Simulation summary

## CsInTe2 [C2/c, #15]
r²SCAN+D4 results
lattice constant a: 12.484 Å
lattice constant b: 12.484 Å
lattice constant c: 18.212 Å
cell angle β: 99.78 degrees

## Ti3GeC2 [P63/mmc]
RPBE results
remark: without LO-TO splitting
top optical phonon: 645 cm⁻¹
experimental value: highest zone-centre phonon = 664 cm⁻¹ (highest Raman-active mode, A1g, Raman spectroscopy)

## auricupride (AuCu3)
r²SCANh results
elastic constant C33: 190 GPa
elastic constant C44: 74.4 GPa
elastic constant C66: 74.4 GPa
experimental value: C44 = 66.3 GPa (fcc, single crystal, ordered)

## CuAs2O4 [P42/mbc]
vdW-DF2 results
lattice constant a: 9.015 Å
lattice constant c: 5.812 Å
experimental value: a = 8.57 Å (trippkeite, X-ray powder diffraction)

## K3SmAs2S8 [C2/c]
BLYP results
volume: 32.1 Å³ per atom
experimental value: volume = 27.49 Å³/atom (220 K, diffraction)

## cubic perovskite rubidium manganese fluoride
PBE0 results
static permittivity: 8.6
experimental value: static permittivity = 7.1 (single crystal, infrared reflectivity at room temperature)

## AsNaS2 [P2_1/c, #14]
vdW-DF2 results
volume: 25.3 Å³ per atom
experimental value: volume = 23.00 Å³/atom (diffraction)

## alpha-cobalt(II) iodide [P-3m1, #164]
optB86b-vdW results
spin moment of Co: 1.17 μB